First-principles data

* vacancy-ordered double perovskite Cs2TeCl6 (space group Fm-3m), +1% biaxial strain in the (001) plane: DFT-PBEsol frequency of the lowest Γ-point optical mode (negative values denote imaginary frequencies) 37.69 cm^-1, average ε∞ 3.348, directionally averaged long-wavelength refractive index 1.830, birefringence Δn (ne − no) 0.001
* Ni2GaSb (space group Pmn21), +1.2% uniaxial strain along [001]: DFT-PBEsol V/N 14.8 Å³ per atom
* MoReS3Se (space group Pmm2, orthorhombic), (010)-plane biaxial strain: -1.6%: optB88-vdW density of states N(E) averaged over approximately EF ± 0.4 eV 0.406 states/eV per atom
* ordered Si0.375Ge0.625 (space group Pmm2, orthorhombic), (100)-plane biaxial strain: +1.5%: GFN1-xTB (tight binding) (remark: without LO-TO splitting) highest phonon wavenumber at q = 0 (without LO–TO splitting) 377 cm^-1
* Cu2ZnZrS4 (space group I-4, tetragonal): PET-OMat-S (machine-learned potential) V/N 20.2 Å³ per atom
* 9R Li: MACE-MPA-0 (machine-learned potential) V/N 20.0 Å³ per atom [measured: volume 21.06 Å³/atom (20 K, diffraction)]
* CsCl-type MnNi: DFT-PBE (remark: not the ground state) calculated density 7.756 g cm⁻³, nearest-neighbor distance averaged over all atoms 2.509 Å, lattice constant a 2.898 Å, mean distance between the nickel site and the 8 closest atoms 2.509 Å [measured: a = 2.97 Å (β, cubic, powder, precipitate isolated from aged Fe-Ni-Mn martensite, X-ray diffraction)]
* BiSb3SeTe5 (space group Cm, monoclinic): DFT (LDA) calculated Eg 0.00 eV
* ordered W0.5Mo0.5Se2 (space group P-6m2, hexagonal): GW (G0W0 from PBEsol) calculated Eg 1.30 eV [measured: W0.5Mo0.5Se2 (monolayer, P63/mmc): optical gap 1.63 eV (monolayer, 12 K, photoluminescence)]
* AgTaS3 (space group R3c): DFT-PBE calculated density 6.187 g cm⁻³, nearest-neighbor distance averaged over all atoms 2.364 Å, lattice constant a 6.449 Å, unit-cell parameter c 17.21 Å, mean distance between the silver site and the 6 closest atoms 2.782 Å [measured: AgTaS3 (phase not stated): density 6.82 g/cm³ (orthorhombic, layered)]
* Ba2ReCrO6 (space group I4/mmm, tetragonal): PBE+U formation enthalpy -2.62 eV/atom
* CsRbAl2Cl6 (space group F-43m), on the lattice of CsRbTl2Cl6: DFT-r2SCAN nearest-neighbor distance averaged over all atoms 2.775 Å, mean distance between the aluminum site and the 6 closest atoms 2.783 Å
* HfSiO4 (space group R-3m, rhombohedral): HSE06@PBE calculated Eg 6.36 eV [measured: HfSiO4 (amorphous): band gap 6.0 eV]
* In3AsSb2 (space group I-4m2, tetragonal), (001)-plane biaxial strain: +2.25%: DFT-PBEsol (remark: without LO-TO splitting) highest phonon wavenumber at q = 0 (without LO–TO splitting) 187 cm^-1
* Ga4AlBi5 (space group I-4): DFT-PBEsol formation enthalpy 0.07 eV/atom
* Mg2CdZn3O6 (space group Cm, monoclinic), uniaxial strain ∥ [001]: -2.25%: r2SCAN+D3(BJ) CBM effective mass 0.25 m₀
* ZrS2, freestanding sheet, biaxially strained in plane by -1%: DFT-PBEsol E_vac − E_VBM 6.29 eV
* HfCoNiSi2 (space group I-4m2, tetragonal): SevenNet-0 (machine-learned potential) c44 46.14 GPa
* CaNi2Se4 (space group Fd-3m): MACE-MPA-0 (machine-learned potential) (remark: without LO-TO splitting) highest phonon wavenumber at q = 0 (without LO–TO splitting) 233 cm^-1
* ScCuTi2O6 (space group I-42m, tetragonal): optB88-vdW formation enthalpy -2.92 eV/atom
* ordered Mg0.25Zn0.75Se (space group Cm, monoclinic): SCAN mh* (harmonic average over directions) 0.388 m₀
* BaSrTi2O6 (space group Fm-3m), +2.4% biaxial strain in the (110) plane: PBE+U strain energy 14.54 meV/atom, mean in-plane stress (negative in compression) 7.393 GPa
* CuBiSe2 (space group P3m1): PBE+D3 density of states N(E) averaged over approximately EF ± 0.2 eV 0.401 states/eV per atom, mean magnitude of the group velocity on the Fermi surface 4.017 10⁵ m/s
* Al4P3As (space group Pm), -1.5% biaxial strain in the (100) plane: PET-OMAD-S+D3(BJ) (machine-learned potential) strain energy 4.489 meV/atom, mean in-plane stress (negative in compression) -2.363 GPa